DFT results

monoclinic YNbO4 (001) (P2/c), 5.3 Å film | DFT-PBEsol | calculated band gap E_g: 4.10 eV [lab value: bulk YNbO4 (C2/c): band gap = 4.1 eV (powder, absorption edge and luminescence excitation)]
Li2GaPTe (P4/mmm), Sn substituting for P, 1 in 5 | DFT-PBEsol | cell parameter a: 3.621 Å | lattice constant c: 7.873 Å | ⟨d⟩ from the doped site to its 6 NNs: 2.697 Å | change in average atomic volume: 5.335 %
BaSr3F8 (Pm-3m), neutral H interstitial, 24-atom cell, from the pure elements | BLYP (remark: doubtful: it includes the strain energy of another functional's geometry) | formation energy E_f: 2.67 eV
tetragonal Hf3TiC2N2 (P4mm), Cl_N center (next to 2 Hf and 4 Ti), 1 in 8 | DFT (r2SCAN) | density of states within about 0.4 eV of the Fermi energy: 0.244 states/eV per atom
Rb4MoS4 (P-43m) | r2SCAN+rVV10 | max. atomic spin moment m_s: 1.479 μB
hexagonal CoCu (11-20) (P-6m2), 4.9 Å film | DFT-PBEsol | density of states within about 0.2 eV of the Fermi energy: 1.118 states/eV per atom | max. atomic spin moment m_s: 1.863 μB
ZnGeO3 (C2/m) | rigid-ion Morse (force field) | cell volume per atom: 10.6 Å³/atom
CsCl-type AlFe (110), 10.1 Å film | DFT-PBEsol | net magnetization: 0.62 Bohr magnetons per atom